DFT results

When unstrained AlAs (zincblende, F-43m) is measured, the static permittivity is 10.1 (300 K). We ran GGA-PBEsol on AlAs [F-43m] (lattice fixed to that of AlP) and found that its static dielectric constant is 10.7. When BiCs3 [Fm-3m] (under 2 GPa pressure) is calculated with LDA (remark: doubtful), the static dielectric constant is 16.6. Experimentally, AlSb (F-43m) has a static permittivity of 12.04. We ran GGA-PBEsol on wurtzite AlSb [P63mc] (remark: doubtful) and found that its static dielectric constant is 13.0. We ran GGA-PBEsol on RbCsCl2 [P-3m1] and found that its static dielectric constant is 5.8. We ran GGA-PBE on RbO3Cl [R3m] (+1.6% uniaxial strain along [1-100]) and found that its static dielectric constant is 5.9. When AlGaN2 [P3m1] (+1% uniaxial deformation along [0001]) is calculated with GGA-PBEsol, the static dielectric constant is 9.5. When HfZr3O8 [C222] (-1.5% biaxial strain in the (100) plane) is calculated with LDA, the static dielectric constant is 14.1. We ran GGA-PBEsol on AgNa3S2 [Ibam] (+1% biaxial strain parallel to (001)) and found that its static dielectric constant is 7.1. Experimentally, unstrained CsCl (Pm-3m) has a static permittivity of 6.968 (300 K). When rock-salt CsCl (-2% biaxial strain parallel to (001)) is calculated with GGA-PBEsol, the static dielectric constant is 5.7. When Al3PAs2 [I-4m2] (-0.75% uniaxial deformation along [100]) is calculated with GGA-PBE, the static dielectric constant is 11.1. When K2TeO3 [P-3] (-4.5% biaxial strain parallel to (0001)) is calculated with GGA-PBEsol, the static dielectric constant is 7.0. We ran GGA-PBEsol on LaH2F [P6/mmm] (-1% uniaxial deformation along [11-20]) and found that its static dielectric constant is 16.3.